First-principles data

Task: estimate the r2SCAN meta-GGA result for Ag₃Mg₂BiO₆ in #12.
Answer: mass per unit volume 6.923 g/cm3, mean nearest-neighbour (NN) spacing 2.088 Å, unit cell dimension a 5.468 Å, unit-cell edge length b 9.468 Å, unit cell dimension c 6.533 Å and β angle of the conventional unit cell 106.2 degrees

Q: What does r2SCAN meta-GGA give for Hg2Mg4SeTe5 in P3m1 (+1.6% uniaxial strain along [11-20])?
A: The min. optical phonon freq. at Γ (imag. as negative) is 15.80 cm⁻¹.

Experiment gives PdCoO2 (R-3m) a band gap of 0 eV (delafossite, metallic, no gap).
Task: estimate the HISS result for delafossite PdCoO₂.
Answer: computed band gap 0.00 eV

Task: estimate the r2SCAN+D3(BJ)-ATM result for ZnBi₂SnO₆ in #146.
Answer: hole eff. mass (directional harmonic avg.) 2.111 mₑ

Task: estimate the MGGAC result for Co₂Ni₃Ag in #123 ((001) plane strained biaxially by +1.5%).
Answer: average DOS within approximately ±0.2 eV of the Fermi level 0.896 states/eV per atom, spin polarization around the Fermi energy -69.18 % and maximum spin magnetic moment on a single atom 2.027 μB

Q: What does DFT (PBEsol) give for Cd4Zn4S5Se3 in P3m1?
A: The hole eff. mass (directional harmonic avg.) is 0.316 mₑ, the modulus of rigidity (Hill average) is 21.39 GPa, the E_VRH is 57.60 GPa, the second-order elastic constant C11 is 89.86 GPa and the second-order elastic constant C12 is 47.68 GPa.

Task: estimate the r2SCAN meta-GGA result for La₂TeH₄ in #166.
Answer: θ_D from elastic constants 346.9 K

Task: estimate the HSE06 hybrid DFT result for CuPtF₆ in #148 (uniaxially strained by +2% along [0001]).
Answer: net magnetic moment μ 0.12 μB/atom

Q: What does PET-OMAD-S (machine-learned potential) give for MgHgBeS₃ in #44?
A: The volume is 20.2 Å³/atom.

Q: What does DFT (PBEsol) give for TiTaCr4 in F-43m (-2% biaxial strain in the (110) plane)?
A: The volume is 12.9 Å³/atom.

Q: What does PET-OMat-S (machine-learned potential) give for WFeIrRh in #119 (remark: without LO-TO splitting)?
A: The highest phonon wavenumber at q = 0 (without LO–TO splitting) is 224 cm⁻¹.

Task: estimate the MACE-MPA-0 (machine-learned potential) result for monoclinic Cu2SiS3 in Cc (+5.4% shear strain between [010] and [100]).
Answer: strain-induced change in total energy 5.960 meV/atom and σ_shear 1.974 GPa

Task: estimate the vdW-DF-cx result for IrCuGa₄ in #123.
Answer: average DOS within approximately ±0.2 eV of the Fermi level 0.456 states/eV per atom

Task: estimate the DFT (PBEsol) result for zinc-blende GaSb in F-43m (+1.2% shear strain between [001] and [110]).
Answer: strain-induced change in total energy 0.417 meV/atom and σ_shear 0.429 GPa

Q: What does r2SCAN meta-GGA give for Pb₄SiGe₅ in #8?
A: The min. optical phonon freq. at Γ (imag. as negative) is 32.02 cm⁻¹.

Q: What does DFT (PBEsol) give for LaPdIn₃ in #107?
A: The average DOS within approximately ±0.2 eV of the Fermi level is 0.487 states/eV per atom, the modulus of rigidity (Hill average) is 20.73 GPa, the E_VRH is 56.96 GPa, the second-order elastic constant C11 is 102.4 GPa, the second-order elastic constant C12 is 46.44 GPa and the second-order elastic constant C13 is 71.69 GPa.

Task: estimate the PET-OMat-S (machine-learned potential) result for Ag₄IClBr₂ in #82.
Answer: heat of formation -0.47 eV/atom

When unstrained Se (P3221) is measured, the smallest direct gap is 1.95 eV (at an unstated temperature).
Task: estimate the HSE06+D3(BJ) result for trigonal Se in P3121 (+3% uniaxial strain along [0001], other dimensions held).
Answer: computed E_g (direct) 1.372 eV

Task: estimate the HSE06 hybrid DFT result for A15 Nb₃Ir ((001)-plane biaxial strain: +1%, cell clamped out of plane) (remark: without LO-TO splitting).
Answer: highest phonon wavenumber at q = 0 (without LO–TO splitting) 326 cm⁻¹

Q: What does PET-OMAD-S (machine-learned potential) give for SrAg2SiS3Se in P1?
A: The incompressibility is 48 GPa.

Q: What does DFT (PBEsol) give for Ca₂PtH₄ in #139?
A: The min. optical phonon freq. at Γ (imag. as negative) is 124.8 cm⁻¹.

Task: estimate the PBE0 result for BSi₂As in #122 ((001) plane strained biaxially by +0.75%).
Answer: computed band gap 1.27 eV

Q: What does DFT-LDA give for Ti₄STe₇ in #156 (remark: doubtful: it includes the strain energy of another functional's geometry)?
A: The heat of formation is -0.64 eV/atom.

Task: estimate the HSE06 hybrid DFT result for AgCuZnGeSe₄ in #82.
Answer: computed band gap 1.07 eV